DFT results

A (001)-oriented surface of orthorhombic Al₂VO₅ (No. 63) (d_slab = 9.6 Å) was studied in HSE06, where its EA equals 3.94 eV.
Within r2SCAN, a (0001)-oriented surface of rhombohedral Au₃SnBi₃ (No. 148) (d_slab = 11.3 Å) is found to have a work function φ of 4.45 eV.
Within PBEsol, a (100)-oriented surface of tetragonal UCoP₂ (No. 129) (d_slab = 5.5 Å) is found to have a work function φ of 3.75 eV.
Within MS2, tetragonal ordered YSc₀.₅Al₀.₅N₂ (No. 82) is found to have a theoretical largest eigenvalue gap in the neighborhood of the Fermi level of 2.400 eV and a theoretical highest occupied to lowest unoccupied eigenvalue gap of 2.400 eV.
A (110)-cut slab of MgYAuAg (film thickness ~7 Å) was studied in LDA, where its work function φ equals 3.23 eV.
Within PBEsol, Heusler TiFe₂Al is found to have a lattice constant a of 5.759 Å. When it is measured, a = 5.878 Å (X-ray diffraction).
A substitutional silicon impurity at the germanium site in tetragonal hafnium germanate (No. 141) (1 of 8 replaced) was studied in GW (G₀W₀@r²SCAN), where its theoretical largest eigenvalue gap in the neighborhood of the Fermi level equals 6.771 eV and its theoretical highest occupied to lowest unoccupied eigenvalue gap equals 6.771 eV.
Within r2SCAN, a (110)-oriented surface of orthorhombic ordered W₀.₇₅Mo₀.₂₅N (No. 31) (d_slab = 8.1 Å) is found to have an E_surf of 1.68 J/m².
Within PBEsol, a neutral Se vacancy (site 2 of 4) in Ge6SSe4Te (P1) (24-atom cell) is found to have a mean outward relaxation of the nearest neighbours around the defect of -1.134 Å and a largest host-atom relaxation distance of 3.005 Å.
Within SevenNet-0 (machine-learned potential), a neutral phosphorus-on-indium antisite defect (site 3 of 3) in monoclinic In₃Ga₄P₅As₂ (No. 8) (42-atom cell, chemical potentials of the pure elements) is found to have an E_f of 0.52 eV.
A substitutional nickel impurity at the aluminum site in cubic RuPdGaAl (No. 216) (25% Ni-doped) was studied in r2SCAN, where its D(E) averaged from about 0.4 eV below to about 0.4 eV above EF equals 0.531 states/eV per atom.
Within r2SCAN, orthorhombic ordered In₀.₂₅Ga₀.₅Al₀.₂₅As (No. 38) is found to have a lattice constant a of 4.086 Å, a unit-cell parameter b of 8.170 Å and a cell parameter along the c axis of 11.58 Å.